Computed values

When the ω-Ti (0001) surface (2 Ti termination above Ti) is calculated with r²SCAN, the work function is 3.61 eV. In the lab, Ti (P63/mmc) shows a work function of 4.6 eV ((0001) face). We ran r²SCAN on the SnGaAg2Ba (112) surface (Imm2) (a half layer of Ga termination above BaSn) and found that its work function is 3.31 eV. We ran r²SCAN on the Magnéli phase V5O9 (10-1) surface (O termination above O, O and 2 V) and found that its work function is 4.91 eV. When the SnAuPr (10-10) surface (P63/mmc) (a half layer of Pr termination above AuSn) is calculated with r²SCAN, the work function is 2.32 eV.